Computed values

Task: estimate the WC result for HfSiO4 (Pmc2_1) (remark: doubtful: it includes the strain energy of another functional's geometry).
Answer: E_form -2.96 eV/atom
When HfSiO4 (hafnon (zircon structure), I41/amd) is measured, the formation enthalpy is -2050.6 kJ/mol (298 K, drop solution calorimetry).

Q: What does GGA-PBE give for zinc-blende AlP (F-43m) (+2% biaxial strain in the (001) plane)?
A: The total energy per atom referenced to zero strain is 6.351 meV per atom and the half-trace of the in-plane stress tensor (compression negative) is 2.361 GPa.

Task: estimate the HSEsol result for Cu2GaVSe4 (I-4) (in the unit cell of Cu2GaAlSe4).
Answer: magnetic moment per atom 0.25 μ_B/atom

Q: What does PW91 give for cubic KNbO3?
A: The theoretical band gap E_g is 1.58 eV.

Task: estimate the r2SCAN+D3(BJ) result for InGaSe2 (R3m) (at 2 GPa).
Answer: frequency of the lowest Γ-point optical mode (negative values denote imaginary frequencies) 50.42 1/cm

Q: What does PET-OMat-S (machine-learned potential) give for Cd4Bi6ICl (C2)?
A: The Voigt–Reuss–Hill shear modulus is 5.05 GPa, the Hill-averaged Young's modulus is 13.61 GPa, the ν_H is 0.348, the polycrystalline P-wave velocity is 1.772 km s⁻¹, the transverse elastic wave velocity in the polycrystal is 0.855 km s⁻¹ and the Debye temperature Θ_D from the average sound velocity is 85.57 K.

Q: What does HSE03 give for K2NiF4-type Ca2GeO4 (under 5 GPa pressure)?
A: The theoretical lowest direct bandgap is 5.660 eV.

Task: estimate the GGA-PBE result for hcp Ag (P63/mmc).
Answer: density 10.01 g/cm3, mean nearest-neighbor separation 2.932 angstrom, a-axis length 2.939 angstrom, unit cell dimension c 4.782 angstrom and average Ag-site bond length (12 nearest neighbors) 2.936 angstrom
As measured, Ag (P63/mmc) has a = 2.93, c = 4.79 Å (diffraction). As measured, Ag (cubic, Fm-3m) has a density of 10.49 g/cm³.

Task: estimate the SevenNet-0 (machine-learned potential) result for ordered GaAs0.5Sb0.5 (P3m1) (remark: without LO-TO splitting).
Answer: highest-frequency Γ mode without LO–TO splitting 198 1/cm

Q: What does GGA-PBEsol give for Hf3Zr2CN4 (Immm)?
A: The a-axis length is 3.209 angstrom, the b-axis lattice constant is 4.536 angstrom, the unit cell dimension c is 16.07 angstrom, the density is 11.16 g/cm3, the mean nearest-neighbor separation is 2.259 angstrom and the shortest Zr–neighbor distance in the first coordination shell is 2.268 angstrom.

Task: estimate the GGA-PBE result for Ba2ZrPbO6 (P4/mmm).
Answer: stiffness matrix element C33 237.1 GPa and stiffness matrix element C44 68.41 GPa

Q: What does RPBE+D3 give for CaLiBi (P4/nmm) (remark: doubtful)?
A: The CBM effective mass is 0.65 m0.

Q: What does SevenNet-0 (machine-learned potential) give for ZrCrN2 (P-6m2) (remark: not the ground state)?
A: The frequency of the lowest Γ-point optical mode (negative values denote imaginary frequencies) is 152.1 1/cm.

Task: estimate the GW (G0W0 from PBE) result for trigonal Te (P3121) (+1% biaxial strain in the (0001) plane).
Answer: theoretical lowest direct bandgap 0.581 eV
When unstrained Te (P3121) is measured, the band gap is 0.33 eV (298 K).

Task: estimate the vdW-DF result for PbAs2O6 (P-31m) (in the unit cell of HgAs2O6).
Answer: bulk modulus K 142 GPa

Task: estimate the GGA-PBEsol result for AuAgSn2In2 (P-6m2).
Answer: theoretical band gap E_g 0.00 eV

Task: estimate the DFT-LDA result for a free-standing 2D crystal of FeInO2Cl2.
Answer: maximum atom-resolved spin moment 3.534 Bohr magnetons

Task: estimate the optB88-vdW result for ordered Hf0.5Zr0.5O2 (I4_1/a) (+1.6% [001] uniaxial strain, lateral dimensions fixed).
Answer: CBM effective mass 0.88 m0

Task: estimate the PET-MAD-S 1.6 (machine-learned potential) result for HfSn3Se8 (Pm-3m) (under 2 GPa pressure).
Answer: V/N 24.5 Å^3/atom

Q: What does GGA-PBEsol give for Cd3S2Se (P-3m1)?
A: The V/N is 20.5 Å^3/atom.

Task: estimate the optB88-vdW result for ordered Si0.5Ge0.5 (Cm) (sheared by +3% between the [010] and [001] axes).
Answer: CBM effective mass 0.28 m0

Task: estimate the AM05 result for FeNi2Sn3 (Cmmm).
Answer: E_form -0.21 eV/atom

Q: What does r2SCAN+rVV10 give for NbS2 (P-3m1) (in the unit cell of PtS2) (remark: doubtful: it relaxed to a cell whose proportions differ from the given one's by over 8%)?
A: The average DOS within approximately ±0.2 eV of the Fermi level is 0.826 states/eV per atom and the average Fermi velocity is 3.580 10⁵ m/s.

Q: What does GGA-PBEsol give for ordered Cd0.5Hg0.5S (F-43m)?
A: The density is 6.237 g/cm3, the mean nearest-neighbor separation is 2.531 angstrom and the a-axis length is 11.71 angstrom.

Q: What does r2SCAN meta-GGA give for K6TaNbSe8 (R3)?
A: The E_form is -1.33 eV/atom.

Q: What does GW (G0W0 from PBE) give for cubic PbTiO3 (Pm-3m)?
A: The theoretical lowest direct bandgap is 2.836 eV.

Q: What does r2SCAN meta-GGA give for Cu6SnSb (Pmm2) (+3% uniaxial strain along [001], other dimensions held)?
A: The average DOS within approximately ±0.2 eV of the Fermi level is 0.219 states/eV per atom.

Q: What does GGA-PBEsol give for Sc2GaAlO6 (Cm) (+0.75% uniaxial deformation along [100])?
A: The V/N is 11.0 Å^3/atom.

Task: estimate the GGA-PBE result for a free-standing 2D crystal of ScSnSbSe4 (remark: doubtful).
Answer: ionization potential (IP) 4.98 eV

Q: What does vdW-DF-C09 give for WMoSSe3 (P3m1) (+3% biaxial strain in (0001), no Poisson relaxation) (remark: doubtful: the gap is so narrow that the bands may be inverted)?
A: The CBM effective mass is 0.66 m0.

Q: What does GGA-PBEsol give for KAl4O6I (P6/mmm) (remark: doubtful)?
A: The m_h* (harmonic average over directions) is 6.959 m0.

Q: What does HSE06@PBE give for Sr2BiNbO6 (Amm2)?
A: The theoretical band gap E_g is 4.48 eV.